DFT results

| crystal | space group | experimental value | functional | remark | energy of formation [eV/atom] |
|---|---|---|---|---|---|
| Na3AuI2 | I4/mmm | - | LDA | - | -1.0 |
| Lu2IrNi3 | R-3m | - | LDA | - | -0.6 |
| BaO2 | I41/amd | BaO2 (I4/mmm): formation enthalpy = -629.7 kJ/mol (298 K) | PBEsol | doubtful: a missing or small moment may come from starting with too little spin, or none | -1.0 |
| Ti2MoGe2Si4 | C222 | - | r²SCAN | - | -0.4 |
| CuGa3Bi2Te2 | P-4m2 | - | r2SCAN+rVV10 | - | -0.1 |
| Ti3InN | Pmmm | - | PBEsol | - | -1.0 |
| Ru3ZnAl4 | Pmmm | - | WC | doubtful: it includes the strain energy of another functional's geometry | -0.6 |
| SrCd5 | P6/mmm | - | HSE06 | - | -0.2 |
| TiRuAs | P-62m | - | LDA | doubtful: it includes the strain energy of another functional's geometry | -0.7 |
| CaLaNi2Si4 | Amm2 | - | SevenNet-l3i5 (machine-learned potential) | - | -0.7 |
| Fe3PdB2 | Fmm2 | - | r²SCAN | - | -0.1 |
| HfPtSe3Te | P3m1 | - | HSE06+D3(BJ) | - | -1.0 |
| BaSr2AlO | P4/mmm | - | r²SCAN | - | -1.2 |
| AgHg2GaSe2S2 | Cm | - | HSE06 | - | -0.4 |
| MgAl2S4 | R-3m | - | RPA@r2SCAN | - | -1.5 |
| TaRuNiAl | F-43m | - | rMS-RPBEl | - | -0.5 |
| W2GaC | R3m | - | PBEsol | - | 0.0 |
| TiCr3 | Immm | - | revTPSS | doubtful: it includes the strain energy of another functional's geometry | 0.1 |
| LiPF6 | Fm-3m | LiPF6 (R-3): formation enthalpy = -2296 kJ/mol (298.15 K) | PET-MAD-S 1.6 (machine-learned potential) | - | -3.0 |
| ZrAuIn | F-43m | - | PBEsol | - | -0.5 |
| Lu3O4Br | P4/mmm | - | PBEsol | - | -3.2 |
| K3F2Br | Immm | - | r2SCAN+rVV10 | - | -2.7 |
| Zn8Te7S | P3m1 | - | PBEsol | - | -0.4 |
| Ti2AlC MAX phase | P63/mmc | - | PBEsol | - | -0.8 |
| PbSi4C5 | I-4 | - | WC | doubtful: it includes the strain energy of another functional's geometry | 0.2 |
| HfPtS2Se2 | C2/m | - | HSE06 | doubtful: it includes the strain energy of another functional's geometry | -1.0 |
| NiSn | P63/mmc | NiSn (phase not stated): formation enthalpy = -62.7 kJ/mol (298 K) | RPA@r2SCAN | - | -0.3 |
| MgGa2S3Se | P1 | - | LDA | doubtful: it includes the strain energy of another functional's geometry | -0.9 |
| YHS2 | Pmn21 | - | rVV10 | - | -1.5 |
| KIrSe2 | R3m | - | SCAN | doubtful: it includes the strain energy of another functional's geometry | -0.7 |
| Mg2Sc3AlO8 | R-3m | - | RPA@r2SCAN | - | -3.5 |
| Ca2HfSe4 | I4/mmm | - | OFR2 | - | -1.5 |